Calculated properties

HSE06 hybrid DFT gives monoclinic Ba₄As₂Se (space group Cc) a calculated electronic band gap of 1.79 eV.
HSE06 hybrid DFT predicts that 2H-SiC (space group P63mc) has a calculated electronic band gap of 3.15 eV. Experimentally, it has a band gap of 3.33 eV (optical).